defect stannite zinc selenogallate in I-42m was studied in r2SCAN+rVV10, where its atomic volume equals 23.6 Å3/atom.
ZnNdAsO in P4/nmm was studied in r²SCAN, where its atomic volume equals 18.4 Å3/atom.
Within r²SCAN, Sc2SnP in R-3m is found to have an atomic volume of 21.7 Å3/atom.
In32BP31 in P-43m was studied in r2SCANh, where its atomic volume equals 25.3 Å3/atom.
Within r²SCAN, HgAg2F5 in C2/c is found to have an atomic volume of 15.1 Å3/atom.
InCoLa4 in F-43m was studied in r2SCAN+rVV10, where its atomic volume equals 28.7 Å3/atom.
Measurements on WCr2O6 (P42/mnm) find a volume of 10.28 Å³/atom (diffraction). inverse trirutile WCr2O6 was studied in HSE06, where its atomic volume equals 10.3 Å3/atom.
Within r2SCANh, AlInAg2O4 in P-3m1 is found to have an atomic volume of 12.7 Å3/atom.
Yb2Fe3O7 in P63/mmc was studied in r²SCAN, where its atomic volume equals 12.2 Å3/atom.
NbLaN2 in Pnma was studied in r²SCAN, where its atomic volume equals 14.1 Å3/atom.
Within HSE06, Zn7CaO8 in Cm is found to have an atomic volume of 12.5 Å3/atom.
Within r²SCAN, Hg15Cd16IrO16Se16 in P1 is found to have an atomic volume of 21.4 Å3/atom.
PbSrSe2 in P4/mmm was studied in r2SCAN+rVV10, where its atomic volume equals 29.7 Å3/atom.
As measured, ZrGeTe4 (Cmc21) has a volume of 29.04 Å³/atom (150 K, diffraction). ZrGeTe4 in Cmc21 was studied in r2SCAN+rVV10, where its atomic volume equals 29.9 Å3/atom.
Fe2P5O16 in P2/c was studied in r²SCAN, where its atomic volume equals 13.5 Å3/atom.
WHfO5 in C2/c was studied in HSE06, where its atomic volume equals 17.4 Å3/atom.